Computed values

| crystal | symmetry | system | functional | remark | result | lab value |
|---|---|---|---|---|---|---|
| orthorhombic Y3GaN4 | #65 | - | HSE06@PBE | - | calculated energy gap 1.79 eV | - |
| orthorhombic ordered Cd0.25Zn0.75S0.5Se0.5 | #35 | ε_biax = +1.6% in the (100) plane | PBEsol+D3 | - | orientationally averaged effective hole mass (harmonic average) 0.295 m_e; strain energy per atom 4.171 meV/atom; mean biaxial stress (tension positive) 1.881 GPa | - |
| layered lithium cobalt oxide | - | (11-20) biaxial strain, ε_∥ = -1.5%, ε_⊥ = 0 | PET-MAD-S 1.6 (machine-learned potential) | without LO-TO splitting | ω_max(Γ) 607 1/cm | unstrained LiCoO2 (rhombohedral layered, R-3m): highest zone-centre phonon = 595 cm⁻¹ (Raman spectroscopy) |
| orthorhombic HfTi2VS8 | #47 | ε_biax = -2% in the (100) plane | PBE | - | total magnetic moment per atom 0.08 μ_B/atom | - |
| orthorhombic InAuO | #67 | pressurized to 3 GPa | PBE | - | longest In bond length in the first coordination shell 2.337 Å; change in cell volume -7.619 % | - |
| CuO | P4/nmm | - | optB88-vdW | - | average DOS within approximately ±0.4 eV of the Fermi level 0.505 states/eV per atom | - |
| wurtzite ZnO | P63mc | -3% biaxial strain in the (0001) plane | PBEsol | without LO-TO splitting | ω_max(Γ) 570 1/cm | ZnO (P63mc): highest zone-centre phonon = 552 cm⁻¹ (the silent B1 mode, at 10 K, by inelastic neutron scattering, on a single crystal) |
| cadmium bromide (CdBr2) | - | 2D sheet, same cell size and shape as CdCl2 | PBEsol | - | conduction band minimum below the vacuum level 3.63 eV | - |
| GeO | - | sheet | PBE | - | average nearest-neighbor distance ⟨d_NN⟩ 1.952 Å; out-of-plane distance between the outermost atoms 2.350 Å; b-axis length 5.207 Å; average nearest-neighbor distance at the 4-coordinate Ge site 2.139 Å | - |
| Ruddlesden–Popper Li2SrNb2O7 | #63 | - | PBE | - | mean atomic volume 12.0 Å³ per atom | volume = 11.74 Å³/atom (diffraction) |
| tetragonal ZnPbO2 | #99 | uniaxial strain ε = -1% along [100] | LDA | - | mean atomic volume 15.6 Å³ per atom | - |
| monoclinic zinc metasilicate (ZnSiO3) | #8 | - | PBE | - | effective mass of electrons 0.32 m_e | - |
| SnPd4Te5Se5 | P3m1 | - | LDA | - | average DOS within approximately ±0.4 eV of the Fermi level 0.488 states/eV per atom | - |
| orthorhombic lead bromide (PbBr2) | #64 | ε_biax = +0.5% in the (001) plane | HSE06 | - | calculated direct band gap 3.310 eV | unstrained PbBr2 (Pnma): band gap = 4.1 eV (8 K, two-photon excitation spectroscopy) |
| rhombohedral bismuth ferrite | #161 | ε_biax = -1.2% in the (0001) plane | PBEsol | - | calculated direct band gap 0.811 eV | - |
| hexagonal CaCdGe | #189 | - | PBEsol | - | mean atomic volume 22.1 Å³ per atom | - |